YScN2 (space group P4/mmm, #123) (ε = +2% along [110], all other strain components zero) was studied in HSE, where its theoretical band gap equals 1.0 eV.
h-BN (space group P63/mmc) (-1% uniaxial strain along [11-20]) was studied in GW (G0W0@PBE), where its theoretical band gap equals 5.1 eV. Measurements on unstrained BN (hexagonal, P63/mmc) find a band gap of 6.4 eV (approximate).
Co2PtNiSi4 (space group Pm, #6) (6 GPa) was studied in TPSS, where its theoretical band gap equals 0.0 eV.
Within r²SCAN, HZO (space group P-4m2, #115) is found to have a theoretical band gap of 4.7 eV.
TaW2N3 (space group P-62c, #190) (ε_biax = +1.2% in the (0001) plane) was studied in r²SCAN, where its theoretical band gap equals 0.0 eV.
cubic cesium germanium triiodide was studied in GW (G0W0@LDA), where its theoretical band gap equals 1.1 eV. Measurements on CsGeI3 (phase not stated) find a band gap of 1.6 eV (298 K, direct, p-type, approximate).
Within GGA-PBEsol, CdTi2SiO6 (space group P-3m1, #164) is found to have a theoretical band gap of 0.0 eV.
aluminum nitride was studied in B3PW91, where its theoretical band gap equals 6.1 eV. In the lab, it shows a band gap of 6.28 eV (wurtzite, 300 K).
Within GGA-PBEsol, MoFeIn (space group I4mm, #107) is found to have a theoretical band gap of 0.0 eV.
rock-salt CsBr (space group Fm-3m) was studied in GW (G0W0@PBE), where its theoretical band gap equals 6.9 eV. In the lab, CsBr (Pm-3m) shows a band gap of 7.3 eV.
HfSiSe (space group P4/nmm) was studied in GGA-PBEsol, where its theoretical band gap equals 0.0 eV.
Mn3NiN (space group Pm-3m) (+1.5% uniaxial strain along [001]) was studied in LDA (VWN), where its theoretical band gap equals 0.0 eV.
zirconium germanate (space group Cmmm, #65) (1.5 GPa) was studied in HSE06@PBE, where its theoretical band gap equals 3.3 eV.
Mg2HfSiO6 (space group R3) (on the lattice of Mg2TiSiO6) was studied in HSE, where its theoretical band gap equals 6.9 eV.
Within HSE, rhombohedral BTO (space group R3m, #160) ((0001) plane strained biaxially by +3%, remaining dimensions unchanged) is found to have a theoretical band gap of 4.2 eV. Measurements on unstrained BaTiO3 (tetragonal perovskite) find a band gap of 3.2 eV (approximate value).
Within HSE06@PBE, W2Mo2S3Se5 (space group P3m1, #156) (ε_biax = -0.8% in the (0001) plane) is found to have a theoretical band gap of 1.0 eV.
SnSi5C6 (space group P3m1, #156) was studied in RPBE, where its theoretical band gap equals 0.8 eV.
SnGe2SiO8 (space group P3, #143) was studied in GGA-PBEsol, where its theoretical band gap equals 2.9 eV.
Within HSE06@PBE, Cd6S3Se2Te (space group Cm, #8) (uniaxial [100] strain of +1%) is found to have a theoretical band gap of 1.2 eV.
Within GGA-PBE, MgZn5O6 (space group Cm) (+3.6% uniaxial strain along [001]) is found to have a theoretical band gap of 1.0 eV.
Within rev-vdW-DF2, W3N8 (space group Cmmm) is found to have a theoretical band gap of 0.0 eV.
Within PBE+D3(BJ), W2SeTe3 (space group P-3m1) (at 4 GPa) is found to have a theoretical band gap of 0.4 eV.
Cs4SnS4 (space group P-43m, #215) (ε = +1.5% along [110], all other strain components zero) was studied in HSE06@PBE, where its theoretical band gap equals 3.2 eV.
Within GGA-PBE, GaAlO3 (space group R3c, #161) (keeping the InAlO3 lattice) is found to have a theoretical band gap of 2.5 eV. As measured, GaAlO3 (alloy, R-3c) has a band gap of 6.45 eV (film, XPS energy-loss onset).